First-principles data

Q: What does PW91 give for PdPtGe (P-62m, hexagonal)?
A: The theoretical bandgap is 0.0 eV.

Q: What does vdW-DF-C09 give for a nanosheet of InSe?
A: The theoretical direct band gap is 1.796 eV.

Q: What does GGA-PBEsol give for fluorite-type CoSi2 (Fm-3m) (-1.5% biaxial strain in the (001) plane)?
A: The V/N is 12 Å^3/atom.
Measurements on unstrained CoSi2 (Fm-3m) find a volume of 12.87 Å³/atom (diffraction).

Task: estimate the GGA-PBEsol result for ordered HgS₀.₅Se₀.₅ (R-3m, rhombohedral).
Answer: V/N 22 Å^3/atom